First-principles data

Task: estimate the r²SCAN result for a (51-2)-oriented surface of Be3Al2C3 (#8).
Answer: surface energy γ 1.85 J/m²

Q: What does r²SCAN give for Rh (rhodium) (#38)?
A: The mean atomic volume is 14.8 Å^3/atom.
Experimentally, Rh (Fm-3m) has a volume of 13.75 Å³/atom (diffraction).

Task: estimate the r²SCAN result for RbTaN2 (#33).
Answer: mean atomic volume 19.8 Å^3/atom

Q: What does r²SCAN+rVV10 give for the (110) surface of Os2WAl (Fm-3m)?
A: The surface energy γ is 2.53 J/m².

Q: What does r²SCAN give for Li6Zr2O7 (#15)?
A: The rigidity modulus is 71 GPa and the modulus of elasticity is 178 GPa.

Task: estimate the HSE result for CsTeO2F (#14).
Answer: calculated energy gap 5.12 eV

Q: What does r²SCAN give for fluorite-type ScH2 (Fm-3m) (no spin)?
A: The mean atomic volume is 9.0 Å^3/atom.
When ScH2 (Fm-3m) is measured, the volume is 9.12 Å³/atom (diffraction).

Task: estimate the r²SCAN result for Ta2InC (#166).
Answer: E_f -0.49 eV/atom